Calculated properties

## Ga₂AlPAs₂ [P3m1], under biaxial strain of -0.5% in the (0001) plane
MACE-MPA-0 (machine-learned potential) results
V/N: 22.4 A^3/atom

## TlInP₂ [R3m], under biaxial strain of -2% in the (112̄0) plane
DFT (r2SCAN) results
V/N: 26.0 A^3/atom

## GeBiSbTe₄ [C2/m], under biaxial strain of -0.8% in the (001) plane
MACE-MPA-0 (machine-learned potential) results
V/N: 31.1 A^3/atom

## rocksalt TiN [Fm3̄m]
DFT (r2SCAN) results
V/N: 9.5 A^3/atom
experiment: volume 9.51 Å³/atom (diffraction)

## ordered Ba₀.₅Ca₀.₅AuSi [Pmm2], -1.5% [001] uniaxial strain
DFT-PBEsol results
V/N: 24.2 A^3/atom

## Pd2Ge [P63/mmc], at 6 GPa
PET-OMat-S (machine-learned potential) results
V/N: 14.8 A^3/atom

## BaMg2Pb [P4/mmm]
LAK results
V/N: 34.1 A^3/atom

## Ba₂TiPbO₆ [P4/mmm], at 4 GPa
MACE-MPA-0 (machine-learned potential) results
V/N: 14.3 A^3/atom

## Ag₃AuCu₂Sn₂ [Amm2]
DFT-PBEsol results
V/N: 16.9 A^3/atom

## Al₂B₄N₃Sb₃ [P3m1]
rev-vdW-DF2 results
V/N: 13.9 A^3/atom

## Ta4VCN4 [Cm], -3% uniaxial strain along [001]
DFT (r2SCAN) results
V/N: 10.4 A^3/atom

## TlSe-type InTlTe₂
PET-MAD-S 1.6 (machine-learned potential) results
V/N: 34.1 A^3/atom
experiment: volume 32.28 Å³/atom (diffraction)

## TaWMoP₃ [Amm2]
rVV10 results
V/N: 15.4 A^3/atom

## hexagonal close-packed Tc
DFT-PBEsol results
V/N: 14.0 A^3/atom
experiment: volume 14.30 Å³/atom (diffraction)

## RuSe₂ [P3̄m1]
PBE+D3(BJ) results
V/N: 18.8 A^3/atom
experiment: RuSe2 (Pa-3): volume 17.41 Å³/atom (diffraction)

## VTa2NbO8 [Cmm2], -1% biaxial strain in the (001) plane
DFT-PBEsol results
V/N: 11.3 A^3/atom